Simulation summary

According to DFT-PBE, SrC$_2$-I has a cell volume per atom of 19.2 Å³/atom. Experimentally, it has a volume of 19.09 Å³/atom (diffraction).
According to MACE-MPA-0 (machine-learned potential), HfZr2NbO8 in Pmm2 (+0.8% uniaxial strain along [001]) has a cell volume per atom of 11.5 Å³/atom.
At the DFT-PBEsol level, Ni$_3$Co$_4$Fe$_7$ in P4mm, tetragonal (sheared by +1.5% between the [110] and [001] axes) shows a mean nearest-neighbor separation of 2.405 Å, a shortest bond length from Ni to its first coordination sphere of 2.390 Å and a distance from nickel to the furthest atom in its first coordination sphere of 2.862 Å.
At the DFT-PBEsol level, Co$_3$PtSi$_4$ in Amm2, orthorhombic shows a N(E) within ~0.2 eV of E$_F$ of 0.588 states/eV per atom, a near-E$_F$ spin polarization of -29.91 % and a maximum local spin moment of 0.447 μ_B.
At the DFT-PBEsol level, Si shows a density ρ of 2.329 g cm⁻³, a mean nearest-neighbor separation of 2.352 Å, a length of lattice vector a of 5.431 Å and a Si-site bond length averaged over the 4 nearest neighbours of 2.352 Å. Experiment gives Si (Fd-3m) a density of 2.33 g/cm³ (bulk) and a = 5.43 Å (face-centred cubic).
According to CHGNet 0.3.0 (machine-learned potential), CaTi2GeO6 in Fm-3m (at 9 GPa) (remark: without LO-TO splitting) has an ω$_{max}$(Γ) of 969 cm-1.
At the DFT-PBEsol level, SrPbHfTiO6 in Pmmm (+1.5% biaxial strain in the (001) plane) shows a cell volume per atom of 13.1 Å³/atom.
At the SCAN level, Sn$_2$Ir in Fm-3m, cubic (under an applied pressure of 2 GPa) shows a N(E) within ~0.2 eV of E$_F$ of 0.367 states/eV per atom and a Fermi velocity averaged over the Fermi surface of 8.536 10⁵ m/s.
At the DFT-PBE level, SiGe in Cm, monoclinic (-0.8% uniaxial deformation along [010]) shows a theoretical minimum vertical band gap of 0.811 eV.
At the DFT (r2SCAN) level, diamond-cubic Ge in Fd-3m shows a cell volume per atom of 22.9 Å³/atom. Experiment gives it a volume of 22.64 Å³/atom (298 K, diffraction).
According to hybrid DFT (HSE06), In$_4$PAsSb$_2$ in P3m1, trigonal (biaxially strained by -2.25% in the (0001) plane) has a theoretical energy gap of 0.00 eV.
According to hybrid DFT (HSE06), zinc-blende MgTe has a theoretical minimum vertical band gap of 3.099 eV. When it is measured, the band gap is 3.6 eV.
According to DFT-PBE, Ba1 Ca1 Hf2 O6 in Imm2 has a density ρ of 7.483 g cm⁻³, a mean nearest-neighbor separation of 2.179 Å, a length of lattice vector a of 5.870 Å, a b lattice parameter of 8.187 Å, a c lattice constant of 5.822 Å and a Hf-site bond length averaged over the 6 nearest neighbours of 2.098 Å.
According to DFT-PBEsol, Pt$_3$Co$_3$Fe$_2$ in P-4m2, tetragonal has a theoretical energy gap of 0.00 eV.
According to revTPSS, a 2D sheet of Zr$_3$Se$_5$S has a VBM depth below vacuum of 5.81 eV.
At the DFT (r2SCAN) level, SnHf$_2$GeO$_8$ in Immm, orthorhombic (biaxially strained by +0.5% in the (100) plane) shows a length of lattice vector a of 6.232 Å, a b lattice parameter of 6.692 Å, a c lattice constant of 6.743 Å, a density ρ of 7.987 g cm⁻³, a mean nearest-neighbor separation of 1.974 Å and a shortest bond length from Hf to its first coordination sphere of 2.049 Å.